DFT results

WCl3 (space group Pm-3m)
functional: BEEF-vdW
cell volume per atom: 27.8 Å^3/atom

WP (space group P63/mmc)
functional: MACE-MPA-0 (machine-learned potential)
cell volume per atom: 17.7 Å^3/atom
experiment: WP (Pnma): volume 14.39 Å³/atom (diffraction)

BaSr2ZnTe4 (space group P2/m)
functional: r2SCAN
cell volume per atom: 36.8 Å^3/atom

Li$_{2}$RaGeSe$_{4}$ (space group I-42m), -2.4% uniaxial strain along [100]
functional: SOGGA
cell volume per atom: 25.4 Å^3/atom

CaPdRuGe$_{2}$ (space group I-4m2)
functional: PBEsol
cell volume per atom: 17.8 Å^3/atom

Hg$_{3}$Zn$_{3}$Se$_{4}$Te$_{2}$ (space group P3m1), +3% biaxial strain in the (0001) plane
functional: PET-MAD-S 1.6 (machine-learned potential)
cell volume per atom: 29.0 Å^3/atom

Hf$_{3}$RhCo$_{2}$Al$_{3}$ (space group P-62m)
functional: PBEsol
cell volume per atom: 15.5 Å^3/atom

LaCuPb (space group P63mc)
functional: PET-OMAD-S (machine-learned potential)
cell volume per atom: 24.4 Å^3/atom

Hf$_{3}$Sn (space group Cmcm)
functional: SevenNet-0 (machine-learned potential)
remark: doubtful
cell volume per atom: 21.9 Å^3/atom

CuO (copper monoxide) (space group R3m), +0.8% biaxial strain in the (0001) plane
functional: SevenNet-0 (machine-learned potential)
cell volume per atom: 11.7 Å^3/atom
experiment: unstrained CuO (C2/c): volume 10.13 Å³/atom (diffraction)

La2Cu2AlGa5 (space group Amm2), -2.4% uniaxial strain along [001]
functional: r²SCAN+D3(BJ)-ATM
cell volume per atom: 18.8 Å^3/atom

VCrB$_{2}$ (space group Amm2)
functional: PET-OMAD-S (machine-learned potential)
cell volume per atom: 8.5 Å^3/atom

Ta3TiMo2Pt2 (space group I4mm)
functional: HSE06
cell volume per atom: 16.3 Å^3/atom

Ti$_{2}$Fe$_{3}$Al (space group P4/mmm), +2% uniaxial strain along [001]
functional: WC
cell volume per atom: 12.3 Å^3/atom

YB$_{2}$C$_{2}$ (space group P4/mbm)
functional: PET-MAD-S 1.6 (machine-learned potential)
cell volume per atom: 10.4 Å^3/atom

TiMo (space group C2/m)
functional: PET-OMAD-S (machine-learned potential)
cell volume per atom: 15.5 Å^3/atom

BiInSe$_{2}$Te (space group R-3m)
functional: PET-OMat-S+D3(BJ) (machine-learned potential)
cell volume per atom: 28.2 Å^3/atom

Sc2TiInO6 (space group R3)
functional: PET-OMat-S (machine-learned potential)
cell volume per atom: 12.0 Å^3/atom

CoPtNi$_{3}$Al$_{5}$ (space group P4mm), P4mm order with 18% unlike pairs
functional: PBEsol
cell volume per atom: 12.2 Å^3/atom

ScTe$_{2}$ (space group Immm), +1.5% uniaxial strain along [010]
functional: r2SCAN
cell volume per atom: 27.8 Å^3/atom

TiNiAl$_{2}$ (space group P4/mmm)
functional: PBEsol
cell volume per atom: 13.7 Å^3/atom

In$_{2}$Ga$_{2}$BSb$_{5}$ (space group R3m)
functional: r2SCAN
cell volume per atom: 29.3 Å^3/atom

Pb$_{2}$Zn$_{6}$Se$_{4}$Te$_{3}$S (space group Fmm2)
functional: PBEsol
cell volume per atom: 27.2 Å^3/atom

SrCd$_{2}$Br$_{6}$ (space group C2/m)
functional: LDA
cell volume per atom: 30.8 Å^3/atom

C$_{4}$H$_{6}$Se$_{4}$ (space group P2$_{1}$/c)
functional: HSE06+D3(BJ)
cell volume per atom: 12.4 Å^3/atom

Fr$_{2}$PdF$_{5}$ (space group P4/mmm), +1% biaxial strain in the (001) plane
functional: PBEsol
cell volume per atom: 22.9 Å^3/atom

elemental silicon-II
functional: r²SCAN+D4
cell volume per atom: 15.1 Å^3/atom
experiment: Si (Fd-3m): volume 20.02 Å³/atom (diffraction)

Ca$_{2}$ScAgS$_{4}$ (space group P2/m)
functional: HSE06
cell volume per atom: 21.1 Å^3/atom

monoclinic benzene (C$_{6}$H$_{6}$), at 4 GPa
functional: r²SCAN+D3(BJ)
cell volume per atom: 7.5 Å^3/atom
experiment: C6H6 (P21/c) at ambient pressure: volume 9.30 Å³/atom (298 K, diffraction)

Ni$_{5}$AgIn$_{9}$ (space group P31m)
functional: PET-OMat-S (machine-learned potential)
cell volume per atom: 18.9 Å^3/atom

Ni$_{6}$GaAl$_{5}$ (space group Cmmm)
functional: SevenNet-0 (machine-learned potential)
cell volume per atom: 12.1 Å^3/atom

C$_{10}$H$_{16}$N$_{2}$O$_{3}$Se$_{4}$ (space group C2/c)
functional: HSE06+D3(BJ)
cell volume per atom: 11.1 Å^3/atom